Computed values

| Crystal | Symmetry | Case | Functional | Remark | Result | observed |
|---|---|---|---|---|---|---|
| L12 GaPt3 | - | - | GGA-PBE | - | elastic stiffness constant C44 93.92 GPa; polycrystalline Poisson's ratio ν (Hill average) 0.338; aggregate compressional wave velocity V_P 4.245 km s⁻¹; polycrystalline shear wave velocity 2.098 km s⁻¹; θ_D from elastic constants 282.5 K | - |
| Sn2Ge3SiN8 | C2/m | +1.6% uniaxial strain along [100] | GGA-PBE | - | ΔE vs. the undeformed cell 3.139 meV atom⁻¹; σ (uniaxial, tension positive) 5.660 GPa | - |
| rhombohedral GaIn3S6 | R3, no. 146 | (0001) biaxial strain, ε = -3% | revTPSS | - | calculated direct band gap 0.823 eV | - |
| hexagonal Al3Hf3C5 | P63/mmc, no. 194 | (10-10) biaxial strain, ε = -1% | r²SCAN | - | average DOS within approximately ±0.4 eV of the Fermi level 0.075 states/eV per atom; ΔE vs. the undeformed cell 3.719 meV atom⁻¹; mean in-plane normal stress in the tension-positive convention -4.958 GPa | - |
| rhombohedral Ga2InScO6 | R3, no. 146 | - | GGA-PBE | doubtful | hole conductivity effective mass (directional harmonic mean) 1.832 m_e | - |
| CdSnMg2O4 | Imm2 | - | MACE-MPA-0 (machine-learned potential) | - | E_f -1.8 eV/atom | - |
| β-Ga2O3 | C2/m | +4.5% biaxial strain in the (001) plane | GGA-PBEsol | - | mean atomic volume 11 Å³ per atom | unstrained Ga2O3 (C2/m): volume = 10.44 Å³/atom (273 K, diffraction) |
| tetragonal aluminium phosphate | I-4, no. 82 | - | PBE+D3 | - | conduction-band effective mass 0.57 m_e | - |
| trigonal Mn3HgS4 | P-3m1, no. 164 | 1.5 GPa | GGA-PBE | - | density 5.986 g/cc; average nearest-neighbor distance ⟨d_NN⟩ 2.457 Å; average Hg-site bond length (6 nearest neighbors) 3.285 Å | - |
| tetragonal Sn4PbS5 | I4/mmm, no. 139 | (001) biaxial strain, ε = -0.75% | GGA-PBEsol | - | unit-cell edge length a 4.055 Å; unit-cell edge length c 28.93 Å; density 5.881 g/cc; average nearest-neighbor distance ⟨d_NN⟩ 2.841 Å; minimum first-shell coordination distance d_min of S 2.828 Å; longest S bond length in the first coordination shell 2.963 Å | unstrained Sn4PbS5 (montesite): density = 5.66 g/cm³ (natural, massive; species status uncertain) |
| tetragonal Ni2PtFe9 | P4/mmm, no. 123 | 10 GPa | MACE-MPA-0 (machine-learned potential) | - | mean atomic volume 11 Å³ per atom | - |
| monoclinic Rh6ScC2S2 | Pm, no. 6 | (100) biaxial strain, ε = +2% | PET-OMat-S (machine-learned potential) | - | mean atomic volume 14 Å³ per atom | - |